{"compound": "AuCs2I6In", "space_group": "Pmn2_1", "method": "MACE-MPA-0 (machine-learned potential)", "cell volume per atom [Å³ per atom]": 47}
{"compound": "HfSnS2Te2", "space_group": "P3m1", "method": "PBE+D3(BJ)", "cell volume per atom [Å³ per atom]": 26}
{"compound": "Cu2GaAlO4", "space_group": "P-3m1", "system": "+1.2% biaxial strain in the (10-10) plane", "method": "MACE-MPA-0 (machine-learned potential)", "cell volume per atom [Å³ per atom]": 11}
{"compound": "lanthanum monotelluride", "space_group": "P6_3mc", "method": "PBEsol", "remark": "doubtful: it relaxed to a cell whose proportions differ from the given one's by over 8%", "cell volume per atom [Å³ per atom]": 41, "experimental value": "LaTe (Fm-3m): volume 33.32 Å³/atom (diffraction)"}
{"compound": "ordered Hg3P0.5As0.5", "space_group": "P-6m2", "method": "LDA", "remark": "doubtful: it relaxed to a cell whose proportions differ from the given one's by over 8%", "cell volume per atom [Å³ per atom]": 20}
{"compound": "Al2N4ScY", "space_group": "P4/mmm", "method": "r2SCAN", "cell volume per atom [Å³ per atom]": 11}
{"compound": "MoS3SeV", "space_group": "P3m1", "system": "-0.75% axial strain in the [1-100] direction", "method": "PBE+D3(BJ)", "cell volume per atom [Å³ per atom]": 17}
{"compound": "CuAu-ordered GaAs0.5Sb0.5", "space_group": "P-4m2", "system": "ε_biax = +1% in the (001) plane", "method": "PBEsol", "cell volume per atom [Å³ per atom]": 26}
{"compound": "SSeTe2Zn4", "space_group": "P-42m", "method": "Stillinger-Weber (force field)", "cell volume per atom [Å³ per atom]": 25}
{"compound": "As4Mg3Pd3", "space_group": "P-43m", "method": "AM05", "cell volume per atom [Å³ per atom]": 21}
{"compound": "Al2W3", "space_group": "C2/m", "method": "EAM (force field)", "cell volume per atom [Å³ per atom]": 17}
{"compound": "GaInO3", "space_group": "R3", "method": "optB88-vdW", "cell volume per atom [Å³ per atom]": 12, "experimental value": "GaInO3 (P63/mmc): volume 11.42 Å³/atom (diffraction)"}
{"compound": "spinel CdS4Y2", "system": "ε_biax = +0.5% in the (001) plane", "method": "r2SCAN", "cell volume per atom [Å³ per atom]": 26}
{"compound": "ordered In0.5Ga0.5S", "space_group": "P-3m1", "method": "r²SCAN+rVV10", "cell volume per atom [Å³ per atom]": 24}
{"compound": "zirconium(IV) sulfide", "space_group": "I4_1/amd", "method": "PBE+D3(BJ)", "cell volume per atom [Å³ per atom]": 23}
{"compound": "W2SSe2Te", "space_group": "P3m1", "system": "P3m1 order with 0% unlike pairs", "method": "PET-MAD-S 1.6+D3(BJ) (machine-learned potential)", "cell volume per atom [Å³ per atom]": 21}